Computed values

We ran r²SCAN+rVV10 on ZnAlSbTe [Pmm2, no. 25] and found that its average volume per atom is 28.7 Å³/atom.
We ran r²SCAN on hexagonal YSi2 and found that its average volume per atom is 19.1 Å³/atom. Experimentally, YSi2 (P6/mmm) has a volume of 17.53 Å³/atom (diffraction).
We ran r²SCAN on MnFe14Ga [Cmmm, no. 65] and found that its average volume per atom is 12.0 Å³/atom.
When MgNbN2 [P6_3/mmc, no. 194] is calculated with r²SCAN, the average volume per atom is 10.4 Å³/atom.
We ran r²SCAN+rVV10 on Cs2ZrTe3O12 [R-3m, no. 166] and found that its average volume per atom is 15.3 Å³/atom.
We ran r²SCAN on Nb3GeN [Cmcm, no. 63] and found that its average volume per atom is 14.5 Å³/atom.
When LiHg3 [P63/mmc] is calculated with PBEsol, the average volume per atom is 20.2 Å³/atom.
When KSCN [Pbcm, no. 57] is calculated with r²SCAN+rVV10, the average volume per atom is 20.2 Å³/atom. In experiments on it, the volume is 20.93 Å³/atom (diffraction).